When Sr2HfPtO6 in C2/m is calculated with SevenNet-l3i5 (machine-learned potential) (remark: without LO-TO splitting), the ω_max(Γ) is 799 cm⁻¹.

When Ti2CoP in Amm2 is calculated with DFT (PBEsol), the Poisson's ratio (Hill) is 0.324, the aggregate compressional wave velocity VP is 6.932 km s⁻¹, the polycrystalline shear wave velocity is 3.535 km s⁻¹ and the Debye temperature (elastic) is 496.4 K.

We ran DFT (PBEsol) on Ti3FeAl4 in P4/mmm and found that its C33 is 166.3 GPa, its C44 is 122.2 GPa, its Poisson's ratio (Hill) is 0.250, its aggregate compressional wave velocity VP is 7.376 km s⁻¹, its polycrystalline shear wave velocity is 4.260 km s⁻¹ and its Debye temperature (elastic) is 574.8 K.

We ran DFT (PBEsol) on CdCu2O3 in Pmmn (remark: doubtful: a missing or small moment may come from starting with too little spin, or none) and found that its N(E) within ~0.4 eV of EF is 0.292 states/eV per atom.

We ran GW (G₀W₀@HSE06) on Sc2BrCl5 in P1 and found that its calculated band gap is 6.64 eV.

When InAl2BP4 in R3m is calculated with DFT (PBEsol), the calculated direct gap Eg,dir is 0.275 eV.

When Co2HfSi2 in I4/mmm (ε_biax = +1.5% in the (100) plane, all other strains zero) is calculated with hybrid DFT (HSE06), the lowest zone-centre optic mode frequency (negative when imaginary) is 131.0 cm⁻¹.

We ran HSEsol on Na5AuO2Te in P4/mmm and found that its calculated direct gap Eg,dir is 2.414 eV.

We ran hybrid DFT (HSE06) on Zr2ZnN in R-3m (remark: doubtful: it includes the strain energy of another functional's geometry) and found that its formation enthalpy is -1.05 eV/atom.

We ran vdW-DF-C09 on TiAg2 in P4/nmm and found that its formation enthalpy is -0.05 eV/atom.

We ran DFT (r2SCAN) on Ti2Sn in I4/mmm (using the Hf2Sn cell parameters) and found that its lowest zone-centre optic mode frequency (negative when imaginary) is 135.9 cm⁻¹.

When BaCaHgF6 in Imm2 is calculated with DD-PBE0, the calculated direct gap Eg,dir is 7.402 eV.

We ran hybrid DFT (HSE06) on PtCu2 in P-3m1 and found that its calculated band gap is 0.00 eV.

When MgZrPdCu in F-43m is calculated with DFT (PBEsol), the Debye temperature (elastic) is 313.6 K.

We ran G0W0+BSE on Ba3SSe2 in P-3m1 and found that its index of refraction n at a wavelength of 589 nm accounting for electron-hole attraction is 2.294.

We ran DFT (r2SCAN) on InTe in Fm-3m and found that its mean atomic volume is 30.2 Å³ per atom. Measurements on it find a volume of 29.22 Å³/atom (diffraction).

We ran PET-MAD-S 1.6 (machine-learned potential) on RbKAgP in P2_1/m and found that its Voigt–Reuss–Hill shear modulus is 12.95 GPa, its Hill-averaged Young's modulus is 32.86 GPa, its Poisson's ratio (Hill) is 0.269, its aggregate compressional wave velocity VP is 3.328 km s⁻¹, its polycrystalline shear wave velocity is 1.872 km s⁻¹ and its Debye temperature (elastic) is 200.5 K.

We ran PBEsol+D3(BJ) on Cd3BAsO3 in P6_3/mmc (remark: doubtful: it includes the strain energy of another functional's geometry) and found that its formation enthalpy is -1.09 eV/atom.

When CeMnSi in P4/nmm is calculated with PET-OMat-S (machine-learned potential), the mean atomic volume is 18.6 Å³ per atom.

When RbBiIn2I6 in R3 is calculated with DFT (PBEsol), the direction-averaged hole mass mh (harmonic mean) is 0.612 m_0, the C11 is 11.00 GPa, the C12 is 10.63 GPa, the C13 is 10.68 GPa and the C33 is 15.19 GPa.

When LuCo in P2_1/m is calculated with DFT-LDA, the N(E) within ~0.4 eV of EF is 1.089 states/eV per atom.

We ran DFT (r2SCAN) on MoAs2 in C2/m (remark: without LO-TO splitting) and found that its ω_max(Γ) is 303 cm⁻¹.

When CoSn2 in Fm-3m ((001) biaxial strain, ε = -1%) is calculated with r²SCAN+rVV10+SOC, the mean atomic volume is 18.8 Å³ per atom. Experiment gives unstrained CoSn2 (I4/mcm) a volume of 18.42 Å³/atom (diffraction).

When K4SeS3 in P3m1 is calculated with DFT (r2SCAN), the static k value is 6.3.